{"formula": "Ba6Se5", "sg": "C2/m", "xc": "SOGGA11", "average volume per atom [Å^3/atom]": 40.3}
{"formula": "monoclinic MgCdS2 (magnesium cadmium sulfide)", "sg": "Cm", "xc": "PET-MAD-S 1.6 (machine-learned potential)", "average volume per atom [Å^3/atom]": 24.0}
{"formula": "monoclinic Sn2IrMn2Sc3Ge", "sg": "Pm", "xc": "DFT-PBEsol", "average volume per atom [Å^3/atom]": 17.9}
{"formula": "VPt", "sg": "P4/mmm", "measured": "volume 14.08 Å³/atom (diffraction)", "xc": "BEEF-vdW", "average volume per atom [Å^3/atom]": 14.4}
{"formula": "hexagonal MnGe (manganese germanide)", "sg": "P6/mmm", "xc": "DFT-PBEsol", "average volume per atom [Å^3/atom]": 14.5}
{"formula": "hexagonal Nb5MoC6 (niobium molybdenum carbide)", "sg": "P-62m", "xc": "SevenNet-l3i5 (machine-learned potential)", "average volume per atom [Å^3/atom]": 11.7}
{"formula": "tetragonal Mo2W2Cr2VTa", "sg": "P-4m2", "xc": "DFT (r2SCAN)", "average volume per atom [Å^3/atom]": 14.6}
{"formula": "monoclinic intermetallic CoCu2In3", "sg": "C2/m", "xc": "r²SCAN+rVV10", "average volume per atom [Å^3/atom]": 15.6}